{"formula": "V2CSn MAX phase", "sg": "P6_3/mmc", "xc": "DFT-HSE06", "remark": "doubtful: it includes the strain energy of another functional's geometry", "heat of formation [eV/atom]": -0.42}
{"formula": "Bi1 Ru1", "sg": "Pnma", "xc": "DFT-PBEsol", "heat of formation [eV/atom]": 0.35}
{"formula": "boron monoselenide (BSe)", "case": "two-dimensional structure, parallel-stacked bilayer, Se on top of B", "xc": "r2SCAN+rVV10", "VBM depth below vacuum [eV]": 5.66}
{"formula": "Cd1 Co1 In1 Ni1", "sg": "F-43m", "xc": "DFT (LDA)", "remark": "not the ground state", "heat of formation [eV/atom]": 0.05}
{"formula": "ZrWSe4", "sg": "Cm", "xc": "r2SCAN+rVV10", "calculated VBM–CBM gap [eV]": 0.00}
{"formula": "Ni1 Ta1", "sg": "Pmma", "xc": "r2SCAN+rVV10", "heat of formation [eV/atom]": -0.13}
{"formula": "Bi2 P1 Pb1 Sb1 Sn1 Zn2", "sg": "P1", "case": "1/1 SL", "xc": "DFT-PBEsol", "volumetric mass density [g cm⁻³]": 6.979, "mean nearest-neighbour (NN) spacing [angstrom]": 2.536, "lattice parameter a [angstrom]": 6.227, "lattice parameter b [angstrom]": 6.264, "lattice parameter c [angstrom]": 7.622, "average bond length from Sn to its 4 closest atoms [angstrom]": 2.808}
{"formula": "As1 Mo2 P1", "sg": "Pmm2", "case": "4/4 SL", "xc": "OFR2", "electronic density of states near the Fermi level (within about 0.4 eV) [states/eV per atom]": 0.453}
{"formula": "Pd1 Sn4", "sg": "Ccce", "xc": "SCAN", "calculated VBM–CBM gap [eV]": 0.00}
{"formula": "Nb1 S1 Se1", "sg": "P3m1", "case": "3/3 SL", "xc": "rev-vdW-DF2", "V/N [Å^3/atom]": 20.8}
{"formula": "platinum digermanide (PtGe2)", "sg": "Pnnm", "xc": "DFT-HSE06", "V/N [Å^3/atom]": 17.5, "experimental value": "volume 17.39 Å³/atom (diffraction)"}
{"formula": "In4AlBP2Bi4", "sg": "C222", "case": "1 + 1 superlattice", "xc": "PET-OMAD-S (machine-learned potential)", "heat of formation [eV/atom]": 0.17}